compound & space group & case & functional & remark & result & measured \\
\hline
fcc copper & - & - & PET-OMat-S (machine-learned potential) & - & volume 11.8 Å³ per atom & volume = 11.81 Å³/atom (diffraction) \\
Fe3CdSn & R3m & - & PET-OMat-S (machine-learned potential) & - & bulk modulus 89 GPa & - \\
zinc-blende AlP & F-43m & on the lattice of GaP & DFT (PBE) & - & Poisson's ratio (Hill average) 0.247; longitudinal speed of sound in a polycrystal 7.840 km/s; transverse speed of sound in a polycrystal 4.541 km/s; elastic Debye temperature 541.3 K & unstrained AlP (F-43m): Debye temperature = 687 K (300 K) \\
BaPbTi₂O₆ & Pm & - & PET-OMat-S+D3(BJ) (machine-learned potential) & - & volume 12.9 Å³ per atom & - \\
LiBiI₄ & Imma & +1% equibiaxial strain in (001), other strain components zero & DFT (PBE) & - & mean electron mass 0.41 electron masses & - \\
MoSn₃S₈ & R-3m & (11-20)-plane biaxial strain: -2.4% & RPBE & doubtful: the run may have ended in a false, metastable or unconverged electronic or spin state & density of states within about 0.4 eV of the Fermi level 0.471 states/eV per atom; largest spin moment on one atom 0.001 μB & - \\
W4MoCAs4 & P3m1 & -2.25% biaxial strain in the (11-20) plane & RPBE & - & density of states within about 0.2 eV of the Fermi level 0.401 states/eV per atom & - \\
CaCd₂PSb & P3m1 & - & PET-MAD-S 1.6 (machine-learned potential) & - & energy of formation -0.62 eV per atom & - \\
Pb2CdSeTe2 & P3m1 & at 3 GPa & PET-OMAD-S (machine-learned potential) & - & bulk modulus 61 GPa & - \\
ZrTi₃O₈ & Cmmm & - & DFT-LDA & - & energy of formation -3.46 eV per atom & - \\
Ta₂NbN₃ & R32 & (10-10)-plane biaxial strain: +0.8% & DFT (PBEsol) & - & volume 10.8 Å³ per atom & - \\
TiReSe₄ & P-6m2 & - & PBE+D3(BJ) & - & energy of formation -0.57 eV per atom & - \\
LaScAl₂O₆ & P4/mmm & - & SevenNet-0 (machine-learned potential) & - & energy of formation -3.11 eV per atom & - \\
Mg₅ZnO₆ & Cmmm & - & GLLB-SC & - & calculated smallest direct gap 6.065 eV & - \\
Lu₁₂Fe₃In₂ & I4/mmm & - & DFT (PBE) & - & largest spin moment on one atom 0.000 μB & - \\
GeSiO₄ & Fmmm & - & r2SCAN meta-GGA & - & volume 19.3 Å³ per atom & - \\